Ta₃Si₅ [Pmmm] / DFT (PBE) / formation energy -0.23 eV per atom
WMoTe₄ [Pmmn] / HSE06@PBE (remark: doubtful: the k-points may have missed a band edge, or a crossing of bands) / theoretical band gap 1.16 eV
PbCdS₂ [Cm], -1.5% [001] uniaxial strain / PET-OMat-S (machine-learned potential) / energy relative to the unstrained cell 0.948 meV/atom / uniaxial stress, positive in tension -0.860 GPa
molybdenum phosphide [P6̄m2], under 5 GPa / DFT (PBEsol) / change in volume -2.031 %
BaSi₆ [Cmcm] / PET-OMat-S (machine-learned potential) / volume 20.3 Å³ per atom [expt.: volume = 19.84 Å³/atom (293 K, diffraction)]
WIrO6 [P4/mmm], +2.4% uniaxial strain along [001], other dimensions held / r2SCAN meta-GGA / density of states within about 0.2 eV of the Fermi level 0.410 states/eV per atom / energy relative to the unstrained cell 13.02 meV/atom / uniaxial stress, positive in tension 12.58 GPa
MgSnSe₂ [Pmn2₁], using the MgZnSe₂ cell parameters / DFT (PBEsol) / density of states within about 0.2 eV of the Fermi level 0.048 states/eV per atom
bcc iron [Im3̄m] / DFT (PBEsol) / elastic Debye temperature 518.7 K [expt.: Debye temperature = 470 K (α)]
Sc₂TiAlO₆ [Fm3̄m] / SevenNet-0 (machine-learned potential) / volume 10.5 Å³ per atom
YSc3InN5 [Cmcm] / DFT (PBE) / mean electron effective mass 0.30 electron masses
manganese chloride [C2/m], ε_biax = -1% in the (001) plane / rev-vdW-DF2 (remark: doubtful) / hole mass (harmonic mean over directions) 2.026 m_e
W2MoCrC4 [Pmm2], Pmm2 order with 44% unlike pairs / WC / volume 9.9 Å³ per atom
Al₃AsSb₂ [P4̄m2], +1.5% [001] uniaxial strain / DFT (PBE) / mean electron effective mass 0.10 electron masses
NaLaZr₂O₆ [Pmm2] / DFT (PBEsol) / lattice constant a 4.070 Å / lattice constant b 8.260 Å / lattice constant c 4.138 Å / density 5.256 g/cm³ / mean distance to the nearest neighbour 2.127 Å
Pd₂SeTe [P6̄m2], ε_biax = +2% in the (0001) plane / DFT (PBE) / lowest optical phonon at the zone centre (negative if imaginary) 58.88 cm⁻¹
goethite (HFeO2) [Pnma], +1.5% biaxial strain in the (001) plane / DFT (PBE) (remark: not the ground state) / lattice constant a 10.08 Å / lattice constant b 3.053 Å / lattice constant c 4.622 Å / density 4.148 g/cm³ / mean distance to the nearest neighbour 1.424 Å / shortest distance from O to its first shell of neighbours 1.004 Å [expt.: HFeO2 (Pnma): a = 9.956, b = 3.021, c = 4.608 Å (295 K, on the paper's own axes); unstrained HFeO2 (goethite, Pnma): density = 4.28 g/cm³ (natural mineral, given as specific gravity)]
Na₂CoNiO₄ [P3̄m1] / DFT (PBEsol) / net magnetic moment 0.13 μB per atom
CaCu₂Si₂ [I4/mmm], under 2 GPa / DFT (PBEsol) / density of states within about 0.2 eV of the Fermi level 0.300 states/eV per atom
B2 YRh [Pm-3m] / DFT (PBE) / volume 20.3 Å³ per atom [expt.: volume = 19.77 Å³/atom (diffraction)]
ZrVSi2 [Pmn21] / PET-OMAD-S (machine-learned potential) / volume 15.0 Å³ per atom
Sb₄S₃Te₃ [C2/m], ε_biax = -0.75% in the (100) plane / PBE+D3(BJ) / lattice constant a 20.28 Å / lattice constant b 4.041 Å / lattice constant c 6.854 Å / density 5.728 g/cm³ / mean distance to the nearest neighbour 2.763 Å / shortest distance from Sb to its first shell of neighbours 2.593 Å
Ge₂V₃C₃Sn₂ [P3m1], using the Ge₂Si₃C₃Sn₂ cell parameters / DFT (PBE) / density of states within about 0.2 eV of the Fermi level 0.561 states/eV per atom / spin polarisation near the Fermi level 34.30 % / largest spin moment on one atom 0.842 μB
Li₇Ag₂N₃ [R3̄m], +5.4% shear deformation between [11̄00] and [0001] / GW (G₀W₀@PBE) / theoretical band gap 0.88 eV
SnCdTe₂ [R3̄m], +1.12% shear deformation between [0001] and [112̄0] / PET-OMat-S (machine-learned potential) / energy relative to the unstrained cell 0.194 meV/atom / shear stress 0.186 GPa